Calculated properties

MnCd2Te3 (P3m1) was studied in HSE06 hybrid DFT, where its calculated least direct gap equals 1.94 eV and its calculated band gap with spin-orbit coupling equals 1.75 eV.

Within HSE06 hybrid DFT, MgCu2SiSeS3 (Pmn21) is found to have a calculated least direct gap of 2.75 eV and a calculated band gap with spin-orbit coupling of 2.74 eV.

Within HSE06 hybrid DFT, Pt3Na4O8 (R-3m) is found to have a calculated least direct gap of 2.85 eV and a calculated band gap with spin-orbit coupling of 2.92 eV.

BaSrMgTeO6 (F-43m) was studied in r2SCANh, where its calculated least direct gap equals 4.20 eV, its calculated band gap with spin-orbit coupling equals 4.20 eV, its density equals 6.10 g/cm³ and its energy above competing phases equals 10 meV/atom.

Within HSE06 hybrid DFT, Ge3Se2S (C2/m) is found to have a calculated least direct gap of 0.09 eV.

Within HSE06 hybrid DFT, Sn2O3 (R-3) is found to have a calculated least direct gap of 3.54 eV, a density of 5.03 g/cm³ and an energy above competing phases of 47 meV/atom.

Within HSE06 hybrid DFT, MgBaO2 (P3121) is found to have a calculated least direct gap of 4.82 eV and a calculated band gap with spin-orbit coupling of 4.70 eV.

pyrite-type ZnSe2 (Pa-3) was studied in HSE06 hybrid DFT, where its calculated least direct gap equals 2.00 eV and its calculated band gap with spin-orbit coupling equals 1.64 eV.

Within HSE06 hybrid DFT, Er2O2Se (P-3m1) (remark: 4f levels left out) is found to have a calculated least direct gap of 3.19 eV.

AlCaSiH (P3m1) was studied in HSE06 hybrid DFT, where its calculated least direct gap equals 1.69 eV.

Within HSE06 hybrid DFT, CdGe2O5 (P-1) is found to have a calculated least direct gap of 3.86 eV.

RuBaO4 (P21/c) was studied in HSE06 hybrid DFT, where its calculated least direct gap equals 2.50 eV.

Within HSE06+D3, Nd2S3 (Pnma) (remark: 4f levels left out) is found to have a calculated least direct gap of 1.39 eV. Experimentally, Nd2S3 (γ, Th3P4-defect structure, I-43d) has an optical gap of 3.0 eV (approximate value, optical absorption).

Within HSE06 hybrid DFT, MgF2 (Pbcn) is found to have a calculated least direct gap of 9.66 eV. In experiments on MgF2 (P42/mnm), the band gap is 12.2 eV.

Within HSE06 hybrid DFT, BiS2 (C2/m) is found to have a calculated least direct gap of 1.91 eV and a calculated band gap with spin-orbit coupling of 1.19 eV. When it is measured, the band gap is 1.1 eV (monoclinic high-pressure phase, powder, UV-Vis-NIR spectroscopy).

PtP2 (C2/c) was studied in HSE06 hybrid DFT, where its calculated least direct gap equals 0.87 eV, its density equals 8.47 g/cm³ and its energy above competing phases equals 104 meV/atom. As measured, PtP2 (Pa-3) has a density of 9.01 g/cm³ (298 K).

defect chalcopyrite Ga2CdSe4 was studied in HSE06 hybrid DFT, where its calculated least direct gap equals 2.44 eV. In experiments on it, the smallest direct gap is 2.5 eV (direct, photoconductivity).

Mn2Fe3CrP6O24 (P1) was studied in HSE06 hybrid DFT, where its calculated least direct gap equals 2.20 eV, its density equals 3.52 g/cm³ and its energy above competing phases equals 63 meV/atom.

Within r2SCAN meta-GGA, NpO2 (Fm-3m) is found to have a calculated least direct gap of 0.92 eV.

RuK2O4 (Pnma) was studied in HSE06 hybrid DFT, where its calculated least direct gap equals 2.63 eV.

BiMo2O7(O3) (P21/m) was studied in HSE06 hybrid DFT, where its calculated least direct gap equals 3.46 eV.

Within HSEsol, PbZrO4 (I41/a) is found to have a calculated least direct gap of 3.25 eV, a density of 8.56 g/cm³ and an energy above competing phases of 46 meV/atom.

MgGeF6 (R-3) was studied in HSE06 hybrid DFT, where its calculated least direct gap equals 8.73 eV and its calculated band gap with spin-orbit coupling equals 8.72 eV.

chalcopyrite ZnSnP2 (I-42d) was studied in HSE06 hybrid DFT, where its calculated least direct gap equals 1.68 eV and its calculated band gap with spin-orbit coupling equals 1.65 eV. In the lab, ZnSnP2 (I-42d) shows a band gap of 1.6 eV (chalcopyrite, direct, approximate value) and a band gap of 1.45 eV (298 K).